Simulation summary

In the lab, unstrained Cu4Pd (P42/m) shows a volume of 12.44 Å³/atom (diffraction). When tetragonal Cu4Pd (space group No. 84) ((001) biaxial strain, ε = -2.4%) is calculated with PBEsol, the cell volume per atom is 11.9 A^3/atom.
When CoLa2C2 (space group I4/mmm) is calculated with MACE-MPA-0 (machine-learned potential), the formation energy from the elements is -0.06 eV atom⁻¹.
When rhombohedral CoBaF6 (space group No. 166) is calculated with PBEsol (remark: doubtful), the formation energy from the elements is -2.58 eV atom⁻¹.
We ran vdW-DF-cx on monoclinic NiPt3Mo (space group No. 15) and found that its near-Fermi-level density of states (DOS, window half-width ≈ 0.2 eV) is 0.998 states/eV per atom.
We ran DD-RSH-CAM on triclinic ordered Ta1.5Nb0.5O5 (space group No. 1) (uniaxially strained by -3% along [100]) and found that its theoretical band gap E_g is 5.05 eV.
We ran r²SCAN on RuRhCo6 (space group Pmm2) (+2% biaxial strain in the (001) plane, other dimensions held) and found that its total magnetic moment per atom is 1.47 μ_B/atom.
We ran LDA on hexagonal PdMnP (space group No. 189) (up-up-down magnetic order) and found that its total magnetic moment per atom is 0.26 μ_B/atom.
When rhombohedral HfBi2BaO6 (space group No. 146) is calculated with HSE06, the theoretical band gap E_g is 4.08 eV.
We ran G0W0+BSE on tetragonal TiHfCa2O6 (space group No. 87) (at 1.5 GPa) and found that its exciton binding energy (lowest direct state) is 0.542 eV, its lowest bright exciton energy is 4.567 eV and its BSE refractive index at 589 nm is 2.238.
When tetragonal MnScC2 (space group No. 129) is calculated with r²SCAN (remark: doubtful), the single-crystal elastic constant C11 is 263.9 GPa, the single-crystal elastic constant C12 is 128.3 GPa, the single-crystal elastic constant C13 is 82.64 GPa, the single-crystal elastic constant C33 is 454.3 GPa and the single-crystal elastic constant C44 is -90.17 GPa.
We ran r²SCAN on orthorhombic BiY4Sb3 (space group No. 65) and found that its theoretical density is 6.360 g/cm³, its average nearest-neighbour interatomic distance is 3.109 angstrom, its unit-cell parameter a is 8.826 angstrom, its b-axis lattice constant is 12.48 angstrom, its lattice constant c is 4.409 angstrom and its mean distance d_avg of the 6 nearest atoms from the Bi site is 3.139 angstrom.
When tetragonal In3AgFe2 (space group No. 123) is calculated with HSE06 (remark: doubtful: it relaxed to a cell whose proportions differ from the given one's by over 8%), the near-Fermi-level density of states (DOS, window half-width ≈ 0.2 eV) is 0.249 states/eV per atom, the spin polarization near E_F is -5.60 % and the largest atomic spin magnetic moment is 2.878 Bohr magnetons.
When tetragonal W8Ni (space group No. 139) is calculated with EAM (force field), the cell volume per atom is 15.5 A^3/atom.
When rhombohedral BiAlCd2O6 (space group No. 146) (at the lattice parameters of Cd2GaBiO6) is calculated with QSGW, the theoretical band gap E_g is 2.41 eV.
When NbRu4Al3 (space group Cmmm) is calculated with HSE06, the formation energy from the elements is -0.89 eV atom⁻¹.
When MgCd6S7 (space group R3m) (-0.75% biaxial strain in the (0001) plane) is calculated with r²SCAN, the m_e* is 0.18 m_0.